Computed values

formula; space group; case; method; remark; result; measured
SnPb3S2Se2; -; sheet; GGA-PBEsol; -; computed smallest direct gap 1.386 eV; -
Hf2CSn MAX phase; -; -; PET-MAD-S 1.6 (machine-learned potential); without LO-TO splitting; top optical phonon 570 cm-1; -
CdCoF4; Cmmm; +3% shear strain between [001] and [100]; GGA-PBE; -; net moment 0.50 μB/atom; -
WReS4; P-3m1; -; PBE+D3(BJ); -; volume 17.1 Å³/atom; -
Sc3SbSe3Te3; Pm; -; HSE03; -; computed smallest direct gap 1.438 eV; -
PbRuO3; Pm-3m; -; SevenNet-0 (machine-learned potential); -; bulk modulus 169 GPa; PbRuO3 (orthorhombic perovskite Pbnm, Pnma): bulk modulus 189.8 GPa (powder, 300 K, synchrotron XRD in diamond anvil cell)
LaLuSi2O7; C2; -; GGA-PBE; -; computed smallest direct gap 4.822 eV; -
2H-GaSb; -; -1.2% uniaxial strain along [11-20]; r2SCAN meta-GGA; -; computed band gap 0.36 eV; GaSb (P63mc): band gap 0.84 eV (nanostructure, monochromated valence EELS onset)